How well do first-principles methods describe chalcopyrite AgInTe2?

Longitudinal speed of sound. Calculations give 3.081 km/s with PET-MAD-S 1.6+D3(BJ) (machine-learned potential), 2.95 km/s with SevenNet-l3i5+D3(BJ) (machine-learned potential), 3.277 km/s with SOGGA, 3.003 km/s with SevenNet-l3i5 (machine-learned potential), 3.331 km/s with PET-OMAD-S+D3(BJ) (machine-learned potential), 3.258 km/s with DFT-PBEsol, 3.033 km/s with PET-OMat-S (machine-learned potential), 3.068 km/s with PET-MAD-S 1.6 (machine-learned potential), 3.235 km/s with WC, 3.427 km/s with DFT (LDA), 3.25 km/s with r²SCAN+D3(BJ), 3.104 km/s with DFT-PBE, 3.228 km/s with DFT-r2SCAN and 3.25 km/s with r²SCAN+rVV10. Measurements give 3.125 km/s (polycrystal, 295 K, ultrasonic pulse-echo).

Band gap. Calculations give 0.34 eV with OFR2, 0.00 eV with DFT (LDA), 0.81 eV with HSE06, changed by as much as spin-orbit coupling changes the semilocal one, on the r²SCAN+rVV10 structure, 0.07 eV with DFT-PBEsol, 0.54 eV with DFT-r2SCAN, 0.59 eV with r²SCAN+D3, 0.90 eV with GW (G0W0 from r²SCAN), 0.98 eV with DFT-HSE06, 0.75 eV with HSE06, corrected for spin-orbit coupling, 0.16 eV with AM05, 0.18 eV with PBEsol+D3, 0.93 eV with mBJ, 0.56 eV with r²SCAN+rVV10 and 0.61 eV with EV93. Measurements give 0.96 eV, 1.0 eV and 1.03 eV.

Debye temperature. Calculations give 158 K with r²SCAN+rVV10, 161.5 K with SOGGA, 150.9 K with PET-OMat-S (machine-learned potential), 137 K with PET-MAD-S 1.6+D3(BJ) (machine-learned potential), 161.6 K with DFT-r2SCAN, 162 K with DFT-PBEsol, 170.1 K with PET-OMAD-S (machine-learned potential), 164.8 K with DFT (LDA), 157.2 K with DFT-PBE, 162.5 K with PET-OMAD-S+D3(BJ) (machine-learned potential), 148.3 K with SevenNet-l3i5 (machine-learned potential), 155.6 K with WC, 132.6 K with SevenNet-l3i5+D3(BJ) (machine-learned potential) and 141.1 K with PET-MAD-S 1.6 (machine-learned potential). Measurements give 156 K (calorimetric, low-temperature heat capacity) and 155.9 K (extrapolated to 0 K).